Calculated properties

## barium strontium silicide (BaSrSi) (space group Pnma, orthorhombic)
DFT (r2SCAN) results
a-axis length: 8.597 Å
b: 5.251 Å
length of lattice vector c: 9.613 Å

## L12 Pt3Sn, Zn_Pt defect, 1/24 substitution
DFT (r2SCAN) results
a-axis length: 4.024 Å
average distance from the impurity site to the 12 nearest atoms: 2.816 Å
change in cell volume per atom: -0.079 %

## Ag2CdGeS4 (space group Pmn21, orthorhombic), As_S defect (site 2 of 3), 1/16 substitution
DFT (r2SCAN) results
a-axis length: 7.744 Å
b: 7.133 Å
length of lattice vector c: 6.692 Å
average distance from the impurity site to the 4 nearest atoms: 2.539 Å
change in cell volume per atom: 0.499 %

## tetragonal MnV2O4 (space group I41/amd, tetragonal), Cr_Mn defect, 1/4 substitution
DFT (r2SCAN) results
remark: not the ground state
a-axis length: 6.185 Å
length of lattice vector c: 7.881 Å
average distance from the impurity site to the 4 nearest atoms: 1.977 Å
change in cell volume per atom: -1.447 %

## Pt-Ni compound Pt5Ni (space group Cmmm, orthorhombic)
DFT-PBEsol results
a-axis length: 3.855 Å
b: 11.57 Å
length of lattice vector c: 3.860 Å
ρ: 19.95 g cm⁻³
mean nearest-neighbour distance: 2.691 Å
separation of the closest pair of atoms: 2.682 Å

## NiAs-type magnesium telluride (space group P63/mmc, hexagonal)
DFT (r2SCAN) results
a-axis length: 4.205 Å
length of lattice vector c: 6.855 Å

## cubic titanium trialuminide, Zr_Ti defect, 1/8 substitution
DFT (r2SCAN) results
a-axis length: 3.973 Å
average distance from the impurity site to the 12 nearest atoms: 2.850 Å
change in cell volume per atom: 1.314 %

## Li2RhO2F (space group P-3m1)
DFT (r2SCAN) results
a-axis length: 3.001 Å
length of lattice vector c: 6.997 Å

## calcium manganese arsenide (CaMn2As2) (space group P-3m1, trigonal), Te_As defect, 1/12 substitution
DFT (r2SCAN) results
a-axis length: 4.245 Å
length of lattice vector c: 7.001 Å
average distance from the impurity site to the 4 nearest atoms: 2.763 Å
change in cell volume per atom: 1.472 %

## Ir-Co compound Ir7Co (space group Fm-3m, cubic)
DFT (r2SCAN) results
a-axis length: 7.641 Å

## L21 NbNi2Sn
DFT (r2SCAN) results
a-axis length: 6.149 Å
observed: a = 6.157 Å (experimental value quoted from Waki et al.)

## stannic sulfide (space group R-3m, rhombohedral), Mn_Sn defect (site 2 of 2), 1/12 substitution
r2SCAN+rVV10 results
a-axis length: 3.643 Å
length of lattice vector c: 53.34 Å
average distance from the impurity site to the 6 nearest atoms: 2.411 Å
change in cell volume per atom: -1.658 %

## Pt6Pd6S23Cl (space group Cm, monoclinic)
r2SCAN+D3(BJ) results
a-axis length: 14.94 Å
b: 10.55 Å
length of lattice vector c: 11.18 Å

## S (space group P32), Mg substituting for S (site 1 of 2), 1 in 27
r2SCAN+D3(BJ) results
a-axis length: 7.597 Å
length of lattice vector c: 4.320 Å
average distance from the impurity site to the 2 nearest atoms: 2.433 Å
change in cell volume per atom: 0.087 %

## Ag2ZnSiTe4 (space group I-42m, tetragonal)
DFT (r2SCAN) results
a-axis length: 6.085 Å
length of lattice vector c: 12.95 Å

## Rb2KOCl (space group Cmcm, orthorhombic)
DFT (r2SCAN) results
a-axis length: 4.154 Å
b: 14.21 Å
length of lattice vector c: 9.836 Å

## orthorhombic barium silicide (space group Pnma, orthorhombic), Ru_Si defect (site 2 of 3), 1/16 substitution
DFT (r2SCAN) results
a-axis length: 8.838 Å
b: 6.780 Å
length of lattice vector c: 11.76 Å
average distance from the impurity site to the 3 nearest atoms: 2.451 Å
change in cell volume per atom: -0.486 %

## SnGeSiO6 (space group P312)
DFT (r2SCAN) results
a-axis length: 4.769 Å
length of lattice vector c: 4.401 Å

## manganese zinc carbide (Mn3ZnC) (space group Pm-3m, cubic), P_C defect, 25% P doping
DFT-PBEsol results
a-axis length: 3.865 Å
average distance from the impurity site to the 6 nearest atoms: 2.066 Å
change in cell volume per atom: 6.640 %

## Ca-Mg-Ag-Al compound Ca2MgAg3Al4 (space group C222, orthorhombic)
DFT-PBEsol results
a-axis length: 5.878 Å
b: 5.884 Å
length of lattice vector c: 11.97 Å

## Mg-La-Ag compound Mg2La3Ag (space group C2/m, monoclinic), Y_La defect (next to 4 Ag, 6 La and 4 Mg), 1/12 substitution
DFT (r2SCAN) results
a-axis length: 5.553 Å
b: 16.54 Å
length of lattice vector c: 3.889 Å
average distance from the impurity site to the 14 nearest atoms: 3.556 Å
change in cell volume per atom: -1.194 %

## silver sulfide (AgS2) (space group Pa-3, cubic)
DFT (r2SCAN) results
a-axis length: 6.197 Å
ρ: 4.801 g cm⁻³
mean nearest-neighbour distance: 2.221 Å
separation of the closest pair of atoms: 2.007 Å

## V4GeSe8 (space group F-43m, cubic), Ga_Ge defect, 1/4 substitution
DFT (r2SCAN) results
a-axis length: 10.36 Å
average distance from the impurity site to the 4 nearest atoms: 2.468 Å
change in cell volume per atom: -0.462 %

## Mn3Si (space group Fm-3m), Re substituting for Mn (next to 4 Mn and 4 Si), 1 in 24
DFT-PBEsol results
remark: doubtful
a-axis length: 5.593 Å
average distance from the impurity site to the 8 nearest atoms: 2.481 Å
change in cell volume per atom: 1.575 %